First-principles data

Task: estimate the PBEsol result for Ba2 Bi1 Cd6 Sb1 (Amm2, no. 38).
Answer: elastic Debye temperature 170.6 K

Task: estimate the PBEsol result for Ga1 Mo1 Ni1 (I4mm, no. 107).
Answer: elastic Debye temperature 401.6 K

Q: What does MACE-MPA-0+D3(BJ) (machine-learned potential) give for In1 O3 P1 (Cmc2$_{1}$, no. 36)?
A: The elastic Debye temperature is 395.2 K.

Q: What does PBEsol give for Ir1 Mo3 Nb3 Ru1 (Pmm2, no. 25)?
A: The elastic Debye temperature is 406.4 K.

Q: What does PET-OMat-S (machine-learned potential) give for GaAl3As3Sb (R3m)?
A: The elastic Debye temperature is 334.5 K.

Q: What does r2SCAN give for GaSiCN (P3m1)?
A: The elastic Debye temperature is 841.7 K.

Task: estimate the PBEsol result for Al3 Bi2 In1 P2 (Cmm2, no. 35).
Answer: elastic Debye temperature 252.2 K

Task: estimate the MACE-MPA-0+D3(BJ) (machine-learned potential) result for Ge2 O8 Sn1 Zn2 (C2/m, no. 12).
Answer: elastic Debye temperature 374.0 K

Q: What does PBEsol give for S5 Ta2 (Cmmm, no. 65)?
A: The elastic Debye temperature is 308.9 K.

Q: What does optPBE-vdW give for SrAgO2 (P4/mmm)?
A: The elastic Debye temperature is 371.3 K.

Task: estimate the PBEsol result for Cl4 Cs1 In2 Tl1 (P2/m, no. 10).
Answer: elastic Debye temperature 126.1 K

Q: What does GAM give for CrSi2 (Fddd)?
A: The elastic Debye temperature is 912.2 K.
Experimentally, CrSi2 (P6222) has a Debye temperature of 793 K (single crystal, from elastic constants, from the single-crystal elastic constants of Nakamura).

Task: estimate the r2SCAN result for Al3 Zn1 (I4/mmm, no. 139).
Answer: elastic Debye temperature 396.6 K

Q: What does PBEsol give for As3 Cd2 P1 Pb1 Si1 (P1, no. 1)?
A: The elastic Debye temperature is 236.5 K.

Task: estimate the PBEsol result for As2 Li2 Mg1 Zn1 (P$\bar{4}$m2, no. 115) (1 + 1 superlattice).
Answer: elastic Debye temperature 401.3 K

Q: What does PBEsol give for ordered V$_{2}$In$_{0.5}$Ga$_{0.5}$ (C2/m, no. 12)?
A: The elastic Debye temperature is 475.1 K.

Q: What does HISS give for LaCu2Si (R-3m)?
A: The elastic Debye temperature is 322.9 K.

Q: What does PBEsol give for Bi2 Ca2 Sr1 (P$\bar{3}$m1, no. 164)?
A: The elastic Debye temperature is 170.3 K.

Task: estimate the PBEsol result for B1 Ga1 P2 (P3m1, no. 156).
Answer: elastic Debye temperature 610.4 K

Task: estimate the PBEsol result for O4 Se1 Te1 (C222$_{1}$, no. 20).
Answer: elastic Debye temperature 249.5 K

Task: estimate the LDA result for Al2 Bi1 Ga2 P2 Sb1 (Pmm2, no. 25).
Answer: elastic Debye temperature 314.5 K

Task: estimate the MACE-MPA-0 (machine-learned potential) result for As1 P1 Rb2 S4 (P1, no. 1).
Answer: elastic Debye temperature 131.1 K

Task: estimate the PET-OMAD-S+D3(BJ) (machine-learned potential) result for Cs2 S4 Sr1 Zn2 (C2/m, no. 12).
Answer: elastic Debye temperature 247.3 K

Q: What does PBEsol give for O8 Ru3 W1 (Immm, no. 71)?
A: The elastic Debye temperature is 515.5 K.

Q: What does PBEsol give for Ti2ZnGe3 (Amm2)?
A: The elastic Debye temperature is 452.4 K.

Q: What does GAM give for CaInO6I (P312)?
A: The elastic Debye temperature is 405.4 K.

Q: What does PET-OMat-S (machine-learned potential) give for Co2 Pd5 Pt1 (I4/mmm, no. 139)?
A: The elastic Debye temperature is 321.6 K.

Task: estimate the PBEsol+D3(BJ) result for Ca2 Mg1 O3 (P$\bar{3}$m1, no. 164).
Answer: elastic Debye temperature 732.3 K

Q: What does rVV10+SOC give for Ba2 Hf1 S2 Se2 (I4/mmm, no. 139)?
A: The elastic Debye temperature is 246.4 K.

Q: What does r2SCAN give for Rb4Pt2S2TeSe (Cm)?
A: The elastic Debye temperature is 173.4 K.

Q: What does optB88-vdW give for ordered MgSe$_{0.5}$Te$_{0.5}$ (R$\bar{3}$m, no. 166)?
A: The elastic Debye temperature is 337.3 K.

Task: estimate the PBEsol result for Al2 Rh1 Zr1 (P4/mmm, no. 123).
Answer: elastic Debye temperature 415.6 K